First-principles data

At the HSE06 level, Sr2GeO4 (#70) (+1.6% uniaxial strain along [100], other dimensions held) shows a calculated E_gap of 5.13 eV.
According to HSE06, Sr2Co2GeSi (#99) (on the lattice of Sr2Rh2GeSi) has a calculated E_gap of 0.00 eV.
At the B1WC level, InGeP (P3m1) (+1.5% biaxial strain in the (0001) plane) shows a calculated E_gap of 0.62 eV.
According to LDA, Mo2Ni (I4/mcm) (on the lattice of Nb2Ni) has a calculated E_gap of 0.00 eV.
According to r2SCAN0, PbV2O6 (#162) has a calculated E_gap of 2.16 eV. In the lab, PbV2O6 (Pnma) shows a band gap of 2.6 eV.
According to r2SCAN, Zr2TiPt4Si4 (#71) (+1.2% uniaxial strain along [010]) has a calculated E_gap of 0.00 eV.
According to evGW@r2SCAN, BaSrO4 (#12) (at 8 GPa) has a calculated E_gap of 5.24 eV.
According to AM05, CrWN2 (#25) has a calculated E_gap of 0.00 eV.
At the HSE06 level, BaLaTi2O6 (#123) (at 20 GPa) shows a calculated E_gap of 0.00 eV.
At the r2SCAN+D3(BJ) level, C6H2Cl2O4 (P21/c) (+2% biaxial strain in the (001) plane) shows a calculated E_gap of 1.23 eV.
At the vdW-DF3-opt2 level, Mg3Y3RhCuZn (#190) (+3.38% shear strain between [1-100] and [11-20]) shows a calculated E_gap of 0.00 eV.
According to r2SCAN, MnRh5Cu2 (I4/mmm) (-0.8% biaxial strain in the (100) plane) has a calculated E_gap of 0.00 eV.
According to DD-PBE0, monoclinic benzene (C6H6) (P21/c) (-1.5% biaxial strain in the (001) plane) has a calculated E_gap of 7.02 eV.
At the HSE06 level, Ga5N4As (R3m) shows a calculated E_gap of 0.00 eV.
At the HSE06 level, Mg5Ag6In (#71) shows a calculated E_gap of 0.00 eV.
At the HSE06 level, Mg2CdZnTe4 (#8) shows a calculated E_gap of 2.29 eV.